1. PtNi4 (R-3m), -2% biaxial strain in the (0001) plane: EAM (force field) volume 11 Å3/atom
2. GaScN2 (P4/mmm): PET-MAD-S 1.6 (machine-learned potential) minimum optical phonon frequency ω_min at the Γ point (imaginary modes negative) 110.0 cm^-1
3. MoCoSi4 (R-3m): LAK electronic DOS in a window of about ±0.2 eV centered on the Fermi energy 0.323 states/eV per atom
4. SnGe3 (R3m, rhombohedral), uniaxially strained by -0.5% along [11-20]: PBE+D3 electronic DOS in a window of about ±0.2 eV centered on the Fermi energy 0.059 states/eV per atom
5. AuCuSn2 (Imm2), +3% biaxial strain in the (100) plane: DFT-PBEsol theoretical E_gap 0.0 eV
6. GeBi4Te7 (P-3m1, trigonal), at 1 GPa: HSE06@PBE theoretical E_gap 0.6 eV; vs measured: GeBi4Te7 (P-3m1) at ambient pressure: band gap = 0.21 eV (electrical resistivity)
7. AgCu (P3m1, trigonal), (11-20) plane strained biaxially by -1.5%: PET-OMAD-S (machine-learned potential) volume 14 Å3/atom
8. B1 GaN: DFT-PBE conduction-band effective mass 0.22 m_0; vs measured: GaN (P63mc): electron mass = 0.22 m_e (300 K, experimental literature value)